LiCuO (I4/mmm): calculated and measured properties

Lattice constant a: calculated: DFT (PBEsol) 8.351 Å; DFT (PBE) 8.512 Å; r2SCAN meta-GGA 8.393 Å | measured: 8.514 Å (diffraction)